Computed values

InAlP2 (space group I-42d) by BEEF-vdW => V/N 23 Å3/atom
Na2Ga2GeS6 (space group Fdd2) by LAK => V/N 24 Å3/atom; vs measured: volume = 23.31 Å³/atom (293 K, diffraction)
Ag2VI3O11 (space group Pbca) by r²SCANh => V/N 14 Å3/atom
hexagonal perovskite Ba5Ta4O15 by DFT (r2SCAN) => V/N 14 Å3/atom; vs measured: volume = 14.29 Å³/atom (298 K, diffraction)
braunite (Mn7SiO12) by DFT (PBEsol) => V/N 10 Å3/atom; vs measured: volume = 10.38 Å³/atom (diffraction)
ilmenite-type NiTiO3 by vdW-DF-cx => V/N 10 Å3/atom; vs measured: volume = 10.11 Å³/atom (diffraction)
Cu3Au-type PtCu3 by B3LYP => V/N 13 Å3/atom
ScPd (space group Pm-3m) by HSEsol => V/N 17 Å3/atom; vs measured: volume = 17.69 Å³/atom (diffraction)